Within r2SCAN meta-GGA, hexagonal Hf$_2$ZrCr$_3$N$_6$ (P$\bar{6}$2m, no. 189) is found to have a computed band gap of 0.0 eV.

Within DFT (PBEsol), cubic LaOs$_2$ (Fd$\bar{3}$m, no. 227) (at the lattice parameters of UOs$_2$) is found to have a computed band gap of 0.0 eV. Experimentally, unstrained LaOs2 (C15, Fd-3m) has a band gap of 0 eV (a metal, no gap).

Within rev-vdW-DF2, WSe2 (P-6m2) (+3% biaxial strain in the (0001) plane, other dimensions held) is found to have a computed band gap of 0.8 eV. In the lab, WSe2 (phase not stated) shows a band gap of 1.2 eV (indirect, bulk, p-type).

cubic NbMo (Pm$\bar{3}$m, no. 221) was studied in DFT (PBEsol), where its computed band gap equals 0.0 eV.

Within DFT (PBEsol), cubic Cu$_6$ZnO$_8$ (Fm$\bar{3}$m, no. 225) is found to have a computed band gap of 0.0 eV.

Within optB86b-vdW, tetragonal Hf$_2$Ir$_3$CuSi$_4$ (P$\bar{4}$m2, no. 115) is found to have a computed band gap of 0.0 eV.

Within DD-r²SCANH, orthorhombic BaAu$_2$SiSe$_4$ (I222, no. 23) is found to have a computed band gap of 2.0 eV.

Within HISS, orthorhombic Co$_5$Ni$_3$Pt$_2$ (Amm2, no. 38) is found to have a computed band gap of 0.0 eV.

hexagonal Zr$_6$GaSi (P$\bar{6}$m2, no. 187) was studied in TM, where its computed band gap equals 0.0 eV.

8H-zinc sulphide was studied in HSE06 hybrid DFT, where its computed band gap equals 3.3 eV. Experimentally, ZnS (P63mc) has a band gap of 3.83 eV (8H).

Within PBEsol+DMFT, YNi2In (P63/mmc) is found to have a computed band gap of 0.0 eV.

Within r2SCAN meta-GGA, rhombohedral Sc$_4$SeTe$_2$ (R$\bar{3}$m, no. 166) (+1% (11$\bar{2}$0) biaxial strain) is found to have a computed band gap of 0.0 eV.

Within HISS, trigonal Ag$_8$CuBi$_3$ (P3m1, no. 156) is found to have a computed band gap of 0.0 eV.

Within PBE0, monoclinic Al$_3$GaN$_3$P (Pm, no. 6) is found to have a computed band gap of 2.0 eV.

Within PBE0, enargite-type copper selenophosphate is found to have a computed band gap of 2.0 eV. When it is measured, the optical gap is 1.4 eV (at room temperature, by diffuse reflectance, on a powder).

triclinic C$_{22}$H$_{14}$ (pentacene) (P$\bar{1}$, no. 2) (pressurized to 1 GPa) was studied in DFT-LDA, where its computed band gap equals 0.6 eV. Experiment gives C22H14 (P-1) at ambient pressure an optical gap of 1.84 eV (single crystal, 20 K, transmission EELS).